First-principles data

crystal & symmetry & case & functional & remark & calculated energy gap [eV] & lab value \\
\hline
CuAu-I ordered In0.5Ga0.5As & - & - & HSE06 & - & 0.71 & In0.5Ga0.5As (alloy, F-43m): band gap 0.72 eV (polycrystal, 300 K, direct, n = 5e16 to 2.5e18 cm-3, photoconductivity) \\
BaO6PbZr2 & I-42m & - & HSEsol & - & 4.42 & - \\
B20 FeSi & - & ε_biax = +0.5% in the (111) plane & LAK & doubtful: the k-points may have missed a band edge, or a crossing of bands & 0.60 & unstrained FeSi (cubic, P213): band gap 0.06 eV (single crystal, electrical resistivity) \\
HfTaAlC & P-3m1 & on the lattice of TiTaAlC & PBE & - & 0.00 & - \\
MoS2Se2W & P-6m2 & ε_biax = -2.4% in the (0001) plane & r2SCAN & - & 1.13 & MoS2Se2W (alloy, P63/mmc): optical gap 1.74 eV (nanostructure, UV-Vis absorbance) \\
In2LaN3 & P-3m1 & P-3m1 configuration, 33% heteroatomic pairs & HSE06@PBE & - & 1.25 & - \\
LuPd2 & I4/mmm & - & WC & - & 0.00 & - \\
tetragonal BaO3Ti & - & - & GW (G₀W₀@PBEsol) & - & 3.42 & band gap 3.3 eV (tetragonal) \\